First-principles data

Formula, Space group, System, Theory, Remark, Result, measured
scandium dioxide, P1̄, -, HSE06, -, V/N 11.0 Å³ per atom, -
barium tetrafluorostannate, Amm2, lattice parameters set to BaGeF₄ values, PBEsol, without LO-TO splitting, ω_max(Γ) 358 1/cm, "BaSnF4 (P4/nmm): highest zone-centre phonon 467 cm⁻¹ (powder, Raman at ambient pressure)"
Cd₃MgS₄, P3m1, uniaxial strain ∥ [0001]: +3%, SCAN+rVV10, -, V/N 24.6 Å³ per atom, -
ZnZr₆P₂, P6̄2m, -, PET-OMat-S (machine-learned potential), -, elastic stiffness constant C44 65.02 GPa; Poisson's ratio from the Hill-averaged bulk and shear moduli 0.312; longitudinal wave speed cL in a polycrystal 5.453 km s⁻¹; vt (polycrystal) 2.849 km s⁻¹; θD from elastic constants 354.1 K, -
InRb₅C₂O₆F₂, Pm, -, HSE06, -, theoretical electronic band gap 4.38 eV, -
CdPt2Si2, C2/m, -, r2SCAN-L, -, mean density of states in a window of roughly ±0.2 eV centred on EF 0.328 states/eV per atom, -
Zr2Ir3Cd2, R-3m, +1.2% uniaxial strain along [1-100], r2SCAN+SOC, -, mean density of states in a window of roughly ±0.2 eV centred on EF 0.461 states/eV per atom, -
Y₂ZnF₈, C2/m, -, r2SCAN, -, theoretical electronic band gap 6.71 eV, -
BaSrScSbO6, Cm, -, PBE0-1/3, -, V/N 13.3 Å³ per atom, -
MgScCuSn, F-43m, -, SOGGA11, -, formation energy -0.38 eV per atom, -
PdHf₂Si₂, Immm, under an applied pressure of 3 GPa, r2SCAN, -, V/N 16.2 Å³ per atom, -
MoV₂N₃, R32, -, PBEsol, -, mean density of states in a window of roughly ±0.4 eV centred on EF 0.396 states/eV per atom; arithmetic mean of the Voigt and Reuss shear moduli 261.3 GPa; Young's modulus E in the Hill approximation 634.2 GPa; highest Gamma-point phonon wavenumber of the calculated cell 649.3 1/cm; mixing enthalpy with respect to P6̄m2 MoN and P6̄m2 VN -41.20 meV atom⁻¹; Poisson's ratio from the Hill-averaged bulk and shear moduli 0.214, -
Ir₇Fe, Fm3̄m, under an applied pressure of 5 GPa, PBEsol+DMFT, not the ground state, maximum long-time d-shell magnetic moment in the paramagnetic phase 1.426 Bohr magnetons; largest instantaneous d-shell magnetic moment 2.263 Bohr magnetons; effective mass enhancement 1.468, -
lithium hexafluorostannate, P3̄1m, -, DD-RSH-CAM, -, theoretical electronic band gap 12.39 eV, -
HgCd₂ZnSe₄, Cm, -, GAM, -, K0 38 GPa, -
Au₃Sr₂Ge, R3̄m, -, HSE06, -, formation energy -0.52 eV per atom, -
Ti₂Hf₃Sc, P6̄2m, -, PBEsol+DMFT, -, maximum long-time d-shell magnetic moment in the paramagnetic phase 0.159 Bohr magnetons; largest instantaneous d-shell magnetic moment 1.656 Bohr magnetons; effective mass enhancement 1.089, -
Al8P3As4Sb, Pm, -, GW (G0W0 from r2SCAN), -, theoretical direct band gap 1.687 eV, -
Ru₂Ti, Fd3̄m, lattice parameters set to TiCo₂ values, PBEsol, -, mean density of states in a window of roughly ±0.2 eV centred on EF 0.952 states/eV per atom, -
SnAu₂Te₃, Cmc2₁, -, LDA, doubtful: it includes the strain energy of another functional's geometry, formation energy -0.02 eV per atom, -
ZnCd₃STe₃, R3m, -, Stillinger-Weber (force field), -, arithmetic mean of the Voigt and Reuss shear moduli 22.97 GPa; Young's modulus E in the Hill approximation 59.54 GPa; elastic stiffness constant C11 82.26 GPa; elastic stiffness constant C12 33.61 GPa; elastic stiffness constant C13 30.54 GPa; elastic stiffness constant C33 84.00 GPa, -
YMgPd6, P4/mmm, on the lattice of CaMgPd6, HSE06, -, theoretical electronic band gap 0.00 eV, -
barium calcium tungstate, C2/m, uniaxial strain ∥ [001]: +1%, r2SCAN, -, frequency of the lowest Γ-point optical mode (negative values denote imaginary frequencies) 35.81 1/cm; ε∞ (isotropic average) 4.172; long-wavelength refractive index n∞ averaged over polarisation directions 2.042, -
Ca₂SeH₂, I4/mmm, -, HSE06, -, theoretical electronic band gap 2.89 eV, -